PBE run on ZnCaO2 (space group P-6m2) finished: directional harmonic mean hole mass ⟨1/m_h*⟩⁻¹ = 1.171 mₑ, arithmetic mean of the Voigt and Reuss shear moduli = 34.36 GPa, Hill Young's modulus E_H = 92.57 GPa, elastic modulus C11 = 130.5 GPa, elastic modulus C12 = 100.9 GPa
Tersoff (force field) run on Si3C5 (space group P-43m), (001) biaxial strain, ε_∥ = -2.25%, ε_⊥ = 0 (remark: without LO-TO splitting) finished: highest optical phonon frequency at Γ = 2571 cm^-1
PBEsol run on silver finished: a = 4.051 Å, theoretical density = 10.78 g/cm^3, nearest-neighbor distance averaged over all atoms = 2.865 Å, minimum first-shell distance around Ag = 2.865 Å, distance from silver to the furthest atom in its first coordination sphere = 2.865 Å; vs measured: a = 4.08 Å, density = 10.49 g/cm³ (cubic)
PET-OMAD-S (machine-learned potential) run on Au3TlS2 (space group C2/m) finished: formation energy from the elements = -0.01 eV atom⁻¹
GW (G0W0 from PBE) run on Ga3PAs2 (space group Imm2) finished: calculated direct band gap = 1.786 eV
PBE run on AlMnTi (space group Amm2) finished: maximum site-projected spin moment = 1.680 Bohr magnetons
PBE run on Ni6V6C (space group Fd-3m) finished: a = 10.64 Å
PBEsol+D3(BJ) run on zinc-blende CdS (space group F-43m), -1.5% uniaxial strain along [001] finished: strain energy = 0.428 meV atom⁻¹, σ_uniaxial (tensile > 0) = -0.368 GPa
CHGNet 0.3.0 (machine-learned potential) run on Zn4S3Se (space group P3m1), (11-20)-plane biaxial strain: +0.5% finished: strain energy = 0.269 meV atom⁻¹, average of the two in-plane principal stresses (tension taken as positive) = 0.382 GPa
HSE06@PBE run on BiSbS3, 2D slab (remark: doubtful) finished: CBM depth below vacuum = 4.96 eV
PBEsol run on Ti3ZrSi4 (space group Pmm2) finished: theoretical density = 4.731 g/cm^3
revTPSS run on GeSi3 (space group P-4m2) finished: calculated band-gap energy = 0.29 eV
PBEsol run on TiZrHf2O8 (space group C222), (001) biaxial strain, ε_∥ = +4.5%, ε_⊥ = 0 finished: calculated band-gap energy = 2.77 eV
PBEsol run on Co3NiSi8 (space group Pm-3m), -1% uniaxial strain along [110] finished: mean atomic volume = 12.5 A^3/atom
PBEsol run on YNbO4 (space group Imm2) finished: mean atomic volume = 21.8 A^3/atom; vs measured: YNbO4 (C2/c): volume = 12.22 Å³/atom (diffraction)
SCAN run on Ag2Li3 (space group P4/mmm) finished: mean atomic volume = 15.9 A^3/atom
PBEsol run on Si6Ge5Sn (space group Cm) (remark: doubtful: it includes the strain energy of another functional's geometry) finished: formation energy from the elements = 0.05 eV atom⁻¹
r2SCAN run on RuSi2 (space group Fm-3m), lattice parameters set to NiSi2 values finished: DOS within ~0.2 eV of E_F = 0.596 states/eV per atom, mean carrier speed at the Fermi energy = 6.640 10⁵ m/s
HSEsol run on zinc germanium nitride (space group P3m1) finished: calculated direct band gap = 0.506 eV; vs measured: ZnGeN2 (orthorhombic, Pna21): band gap = 3.3 eV (direct)
PBEsol run on Ni9Pt2Fe (space group P4/mmm), (110)-plane biaxial strain: +2% finished: calculated band-gap energy = 0.00 eV
PBEsol run on Al4NPAs2 (space group P-42m), at 2 GPa finished: mean atomic volume = 18.0 A^3/atom
PBE run on In3PAsSb (space group P3m1) finished: bulk modulus B = 46 GPa
revPBE run on SnCsClI2 (space group Pmmm), [010] axis strained uniaxially by -1.5% finished: mean atomic volume = 46.5 A^3/atom
r2SCAN run on In2BAsBi2 (space group P3m1), P = 2 GPa finished: DOS within ~0.2 eV of E_F = 0.170 states/eV per atom